First-principles data

Formula & Symmetry & System & Theory & Result & observed \\
\hline
T2-MgAl$_{2}$C$_{2}$ & P-3m1, #164 & - & DFT-r2SCAN & cell volume per atom 11.4 Å^3/atom & volume 11.49 Å³/atom (298 K, diffraction) \\
(130) orthorhombic GaTe surface & Cmc2$_{1}$, #36 & - & r2SCAN+D4 & surface energy per unit area 0.56 J/m2 & - \\
Rb2La2S3 & R-3m & (0001) surface & r2SCAN+rVV10 & work function Φ 2.80 eV & - \\
orthorhombic Cd$_{2}$InO$_{2}$(BO$_{3}$) & Pbam, #55 & - & DFT-r2SCAN & ρ 6.48 g/cc; ΔE vs. competing phases 5 meV per atom; cohesive energy 4.60 eV/atom & - \\
orthorhombic Ta$_{2}$WMo$_{2}$O$_{14}$ & Pmn2$_{1}$, #31 & - & DFT-HSE06 & calculated smallest direct gap 3.31 eV; calculated band gap including spin-orbit coupling 2.80 eV & - \\
monoclinic EuBO$_{3}$ & P2$_{1}$/m, #11 & - & DFT-r2SCAN & shear elastic modulus 38 GPa; Young's modulus (Y) 101 GPa & - \\
monoclinic La$_{2}$(CN$_{2}$)$_{3}$ & C2/m, #12 & - & the study of doping limits (r2SCAN, against HSE06's band edges) & p-type Fermi-level pinning energy above the valence-band maximum 1.72 eV; n-type doping limit below the CBM -0.14 eV & - \\
tetragonal CsCu$_{2}$ZnGe & P4/nmm, #129 & - & r2SCAN+rVV10 & shear elastic modulus 14 GPa; Young's modulus (Y) 35 GPa & - \\
hexagonal HgP$_{2}$ & P6$_{3}$/mmc, #194 & - & DFT-HSE06 & calculated smallest direct gap 0.51 eV & - \\
Heusler Ni$_{2}$MnIn & - & - & DFT-r2SCAN & formation energy per atom -0.20 eV/atom & formation enthalpy -98 kJ/mol (give or take 0.021, by direct reaction calorimetry) \\
cubic In$_{2}$Si$_{2}$O$_{5}$ & Fm-3m, #225 & - & DFT-r2SCAN & shear elastic modulus 15 GPa; Young's modulus (Y) 40 GPa & - \\
monoclinic LiAgHgGeS$_{4}$ & Pc, #7 & - & DFT-r2SCAN & calculated band gap 1.74 eV & - \\